[hybrid DFT (HSE06)] D03 AlCu3, uniaxial strain ε = +1% along [001]: lowest zone-center optical phonon frequency (negative if imaginary) = 152.2 1/cm
[DFT (r2SCAN)] AlSb (P42/mnm): lowest zone-center optical phonon frequency (negative if imaginary) = 15.88 1/cm
[DFT (r2SCAN)] chalcostibite CuSbS2 (Pnma), -2.4% uniaxial strain along [010], other dimensions held: lowest zone-center optical phonon frequency (negative if imaginary) = 35.10 1/cm
[PET-MAD-S 1.6 (machine-learned potential)] trigonal VTi2C2Si (P3m1): lowest zone-center optical phonon frequency (negative if imaginary) = 93.45 1/cm
[DFT (PBEsol)] rhombohedral Sr2KO6I (R-3), +0.75% isotropic strain within the (11-20) plane: lowest zone-center optical phonon frequency (negative if imaginary) = 93.69 1/cm, relative permittivity εr (electronic contribution, averaged over directions) = 3.310, isotropically averaged refractive index n(λ → ∞) = 1.819
[DFT (r2SCAN)] tetragonal Al3PdCo2 (P4/mmm): lowest zone-center optical phonon frequency (negative if imaginary) = 103.5 1/cm
[DFT (r2SCAN)] orthorhombic Rh2Cr (Immm) (remark: not the ground state; doubtful: a missing or small moment may come from starting with too little spin, or none): lowest zone-center optical phonon frequency (negative if imaginary) = 141.0 1/cm
[DFT (r2SCAN)] rhombohedral Ga5B3As8 (R3m): lowest zone-center optical phonon frequency (negative if imaginary) = 37.96 1/cm, average lattice thermal conductivity at 300 K = 25.11 W/m-K, lattice thermal conductivity κ⊥ (normal to c) at 300 K = 27.49 W/m-K, lattice thermal conductivity parallel to c (300 K) = 20.35 W/m-K, average κL at 300 K (isotopically pure) = 25.74 W/m-K
[DFT (r2SCAN)] rhombohedral AlIn6P7 (R3m): lowest zone-center optical phonon frequency (negative if imaginary) = 32.55 1/cm, average lattice thermal conductivity at 300 K = 34.65 W/m-K, lattice thermal conductivity κ⊥ (normal to c) at 300 K = 38.79 W/m-K, lattice thermal conductivity parallel to c (300 K) = 26.37 W/m-K, average κL at 300 K (isotopically pure) = 34.84 W/m-K
[hybrid DFT (HSE06)] tetragonal Pd3Fe2Mn (P4/mmm) (remark: not the ground state; doubtful: it relaxed to a cell whose proportions differ from the given one's by over 8%): lowest zone-center optical phonon frequency (negative if imaginary) = -279.8 1/cm
[PET-OMat-S (machine-learned potential)] rhombohedral Au2InSb (R-3m), uniaxial strain ε = +0.8% along [1-100] (remark: doubtful: it relaxed to a cell whose proportions differ from the given one's by over 8%): lowest zone-center optical phonon frequency (negative if imaginary) = 71.44 1/cm
[hybrid DFT (HSE06)] cubic AlCoIrTi (F-43m), using the HfIrCoAl cell parameters: lowest zone-center optical phonon frequency (negative if imaginary) = 147.9 1/cm
[hybrid DFT (HSE06)] orthorhombic KTlRb2H4 (Cmmm), using the CsRb2KH4 cell parameters: lowest zone-center optical phonon frequency (negative if imaginary) = -240.2 1/cm
[hybrid DFT (HSE06)] hexagonal MoAs2 (molybdenum diarsenide) (P6_3/mmc): lowest zone-center optical phonon frequency (negative if imaginary) = 64.14 1/cm
[DFT (PBEsol)] BaAgP (I41md): lowest zone-center optical phonon frequency (negative if imaginary) = 65.45 1/cm, average lattice thermal conductivity at 300 K = 2.976 W/m-K, lattice thermal conductivity κ⊥ (normal to c) at 300 K = 3.083 W/m-K, lattice thermal conductivity parallel to c (300 K) = 2.761 W/m-K, average κL at 300 K (isotopically pure) = 2.993 W/m-K
[DFT (r2SCAN)] cubic AgLiO (F-43m): lowest zone-center optical phonon frequency (negative if imaginary) = 102.4 1/cm
[DFT (r2SCAN)] tetragonal Zn3Co (I4/mmm), using the CoPt3 cell parameters: lowest zone-center optical phonon frequency (negative if imaginary) = 105.9 1/cm
[DFT (PBEsol)] hexagonal InHf4C2Se (P-6m2): lowest zone-center optical phonon frequency (negative if imaginary) = 62.03 1/cm, ab-plane electron-phonon resistivity at 300 K = 11.74 uOhm cm, c-axis resistivity due to electron-phonon scattering at 300 K = 31.38 uOhm cm, λep = 0.127, electron mean free path λ (300 K) = 20.51 nm
[SevenNet-l3i5 (machine-learned potential)] cubic Sc3SiC (Pm-3m): lowest zone-center optical phonon frequency (negative if imaginary) = 116.0 1/cm
[MACE-MPA-0 (machine-learned potential)] rhombohedral Ru3Ni2 (R-3m): lowest zone-center optical phonon frequency (negative if imaginary) = 69.49 1/cm
[DFT (PBEsol)] tetragonal InCuSiS4 (I-4), (001) biaxial strain, ε∥ = +1%, ε⊥ = 0: lowest zone-center optical phonon frequency (negative if imaginary) = 83.16 1/cm, relative permittivity εr (electronic contribution, averaged over directions) = 7.216, isotropically averaged refractive index n(λ → ∞) = 2.686
[hybrid DFT (HSE06)] CdMg2S2Se (R3m), at 8 GPa: lowest zone-center optical phonon frequency (negative if imaginary) = 30.30 1/cm
[PET-OMat-S (machine-learned potential)] tetragonal NiMoTi2 (P4/mmm): lowest zone-center optical phonon frequency (negative if imaginary) = 117.9 1/cm
[hybrid DFT (HSE06)] tetragonal Zn6CuMn (P4/mmm), (001) biaxial strain, ε∥ = +2%, ε⊥ = 0: lowest zone-center optical phonon frequency (negative if imaginary) = 56.03 1/cm
[DFT (r2SCAN)] BaPtBiO6 (P312), -1% uniaxial strain along [11-20]: lowest zone-center optical phonon frequency (negative if imaginary) = 87.60 1/cm
[DFT (PBEsol)] orthorhombic CdTa2O6 (cadmium metatantalate) (Imm2), using the ZnTa2O6 cell parameters: lowest zone-center optical phonon frequency (negative if imaginary) = 101.7 1/cm, relative permittivity εr (electronic contribution, averaged over directions) = 5.703, isotropically averaged refractive index n(λ → ∞) = 2.388
[DFT (PBEsol)] Ruddlesden–Popper Ti2Sr3O7 (I4/mmm), -1.6% isotropic strain within the (001) plane: lowest zone-center optical phonon frequency (negative if imaginary) = 93.40 1/cm, relative permittivity εr (electronic contribution, averaged over directions) = 5.453, isotropically averaged refractive index n(λ → ∞) = 2.335, Δn (ne − no) = -0.077; vs lab value: unstrained Ti2Sr3O7 (I4/mmm): electronic permittivity = 4.7 (powder, infrared reflectivity fit)
[hybrid DFT (HSE06)] tetragonal Ir2FeMo (I-4m2): lowest zone-center optical phonon frequency (negative if imaginary) = 106.2 1/cm
[DFT (PBEsol)] rhombohedral PtPb4S4Se (R-3m): lowest zone-center optical phonon frequency (negative if imaginary) = 33.01 1/cm
[PET-OMat-S (machine-learned potential)] Ti4GeSi (I422): lowest zone-center optical phonon frequency (negative if imaginary) = 134.0 1/cm
[BEEF-vdW] trigonal Zn2HgMgSe4 (P3m1): lowest zone-center optical phonon frequency (negative if imaginary) = 22.70 1/cm
[vdW-DF2] CsLiSO4 (F-43m): lowest zone-center optical phonon frequency (negative if imaginary) = 50.70 1/cm